{"compound": "Pd7In5", "space_group": "C2/m", "system": "(001) facet, another termination", "method": "DFT (r2SCAN)", "γ_surf [J/m2]": 0.93}
{"compound": "Li3NiMn3O8", "space_group": "P-1", "method": "r²SCAN+U", "K0 [GPa]": 115}
{"compound": "Ba2MgSi2O7", "space_group": "P-421m", "method": "DFT (r2SCAN)", "mean atomic volume [A^3/atom]": 15.2}
{"compound": "ordered Cd0.8Zn0.2Te", "space_group": "R3m", "system": "K at the Cd position (K_Cd)", "method": "the study of a defect (r²SCAN+rVV10, against HSE06's band edges, with one trapped carrier's self-interaction removed)", "defect formation energy (DFE) with EF at the center of the band gap, under defect-favoring growth conditions [eV]": 1.38}
{"compound": "Y2AuTe", "space_group": "Cmcm", "method": "DFT (r2SCAN)", "formation energy E_f of the most favorable swap defect between two different elements [eV]": 1.08}
{"compound": "ScRhO3", "space_group": "P2_1/c", "system": "(30-4) facet", "method": "DFT (r2SCAN)", "γ_surf [J/m2]": 2.05}
{"compound": "sulvanite-type copper vanadium selenide", "method": "DFT (r2SCAN)", "density [g/cc]": 5.32, "cohesive energy per atom [eV atom⁻¹]": 3.88}
{"compound": "Zn3P2O8", "space_group": "Cmce", "lab value": "Zn3P2O8 (phase not stated): formation enthalpy = -2892 kJ/mol (298 K); Zn3P2O8 (C2/c): volume = 12.80 Å³/atom (diffraction)", "method": "a learned potential, on a structure that the potential relaxed and DFT didn't", "V_MLIP (MLIP-relaxed geometry, not DFT-relaxed) [A^3/atom]": 9.97, "MLIP formation energy (MLIP-relaxed structure, no DFT relaxation) [eV atom⁻¹]": -2.242, "energy relative to competing phases from a machine-learning potential, on a geometry optimized with the potential but not with DFT [meV/atom]": 62}
{"compound": "Bi3O2S3", "space_group": "I4/mmm", "system": "S interstitial (S_i)", "method": "the study of a defect (r²SCAN+rVV10, against HSE06's band edges)", "defect formation energy (DFE) with EF at the center of the band gap, under defect-favoring growth conditions [eV]": 1.73, "ΔEf of the interstitial (EF at mid-gap, μ of the pure element) [eV]": 1.32}
{"compound": "La3Rh2", "space_group": "R-3", "system": "(0001) facet", "method": "DFT (r2SCAN)", "WF [eV]": 2.94}
{"compound": "BeSnSb2", "space_group": "I-42d", "system": "non-spin-polarized", "method": "r²SCAN+rVV10", "mean atomic volume [A^3/atom]": 27.8}
{"compound": "LiLa2RuO6", "space_group": "P21/c", "system": "(011) surface", "method": "DFT (r2SCAN)", "ionization potential (IP) [eV]": 4.43}
{"compound": "AlB2-type MgB2", "space_group": "P6/mmm", "system": "(0001) surface", "method": "r²SCAN+rVV10", "WF [eV]": 3.68}
{"compound": "Sc2GeTe4", "space_group": "C2/m", "system": "(100) facet", "method": "r²SCAN+rVV10", "semilocal electron affinity χ = E_vac − EC [eV]": 4.41, "ionization potential (semilocal DFT) [eV]": 4.87}
{"compound": "Ge3Si", "space_group": "P-4m2", "method": "DFT (r2SCAN)", "magnetic moment [μB per atom]": 0.00}
{"compound": "CaFe5As3", "space_group": "P21/m", "method": "DFT (r2SCAN)", "density [g/cc]": 6.64, "formation energy ΔEcp relative to the most competing phases [meV/atom]": 41, "cohesive energy per atom [eV atom⁻¹]": 4.09, "D(EF) [per eV per atom]": 0.40}